* CuCl2 (cupric chloride), isolated sheet, -1.2% uniaxial strain in its plane, at right angles to a shortest lattice vector: GGA-PBEsol net magnetic moment 0.32 μB per atom
* Al1 Ga4 Ir1 (#140), -3.6% biaxial strain in the (001) plane: N12 density of states within about 0.4 eV of the Fermi level 0.349 states/eV per atom, energy relative to the unstrained cell 30.76 meV/atom, mean in-plane stress, positive in tension -8.483 GPa
* Mo1 O6 Sr1 Te1 (#149), on the lattice of SrMnTeO6: GGA-PBEsol shear modulus (Hill average) 29.67 GPa, Young's modulus (Hill average) 83.24 GPa, elastic constant C11 246.7 GPa, elastic constant C12 193.8 GPa, elastic constant C13 95.09 GPa
* C1 Fe6 Si2 (#189), spins ferromagnetic: r²SCAN lattice constant a 6.129 Å, lattice constant c 2.892 Å, density 7.116 g/cm³, mean distance to the nearest neighbour 2.234 Å
* Pt4 S7 Se3 Zr1 (#156), +0.8% biaxial strain in the (0001) plane: rev-vdW-DF2 volume 19.7 Å³ per atom
* Br6 Mg1 V1 (#148), -3% biaxial strain in the (0001) plane: GGA-PBEsol computed band gap 0.00 eV
* Nb1 O8 P2 Rb1 (#12): AM05 computed smallest direct gap 2.772 eV
* Cu2 Fe1 Ga1 O4 (#187): MACE-MPA-0 (machine-learned potential) lowest optical phonon at the zone centre (negative if imaginary) 32.11 cm⁻¹
* C7H3F2P (#11): G0W0+BSE binding energy of the lowest direct exciton 1.760 eV, energy of the lowest bright exciton 3.758 eV, refractive index at 589 nm with excitons 1.813
* TiNb3CN3 (P3m1): rSCAN computed band gap 0.00 eV
* La2 Mo4 O15 (#14): optB88-vdW computed band gap 3.23 eV
* Mn2Pd3 (I4/mmm), spins parallel: DFT-LDA density of states within about 0.4 eV of the Fermi level 0.643 states/eV per atom, spin polarisation near the Fermi level -4.44 %, largest spin moment on one atom 3.720 μB [experimental value: Mn2Pd3 (phase not stated): ordered moment 4.1 μB (for Mn, neutron diffraction)]
* K1 La1 O6 Sn2 (#121), -1% biaxial strain in the (001) plane: HSE06@PBE computed band gap 3.51 eV
* Al2 C4 Nb1 Ti5 (#156): GGA-PBEsol formation energy -0.81 eV per atom
* Ge3 Y5 (#193), at 6 GPa: AM05 density of states within about 0.4 eV of the Fermi level 0.633 states/eV per atom
* Cr2CdC (Cm), spins 120° spiral: r²SCAN (remark: doubtful) net magnetic moment 0.00 μB per atom
* α-niobium(IV) oxide (#88), at 1.5 GPa: HSE volume 11.6 Å³ per atom [experimental value: NbO2 (I41/a) at ambient pressure: volume 11.71 Å³/atom (diffraction)]
* Ni3 Pt2 Ru1 (#156): PET-OMat-S (machine-learned potential) formation energy 0.08 eV per atom
* TaCo2 (I4/mmm): r²SCAN formation energy -0.12 eV per atom
* Mg1 Pb3 Se4 (#215): r²SCAN hole mass (harmonic mean over directions) 0.529 m_e
* LiAg2SbCl6 (R3): SCAN mean electron effective mass 0.91 electron masses
* Cd1 O7 Sn1 Zn5 (#160): MACE-MPA-0 (machine-learned potential) lowest optical phonon at the zone centre (negative if imaginary) 13.08 cm⁻¹
* In3 Ru1 (#136), +3% biaxial strain in the (110) plane: GGA-PBEsol volume 23.0 Å³ per atom
* L10 NiFe (#123), +2.25% shear strain between [001] and [110]: HSE net magnetic moment 1.84 μB per atom [experimental value: unstrained Fe0.5Ni0.5 (alloy, Fm-3m): saturation moment per atom 1.69 μB (experimental value quoted from Swartzendruber et al.)]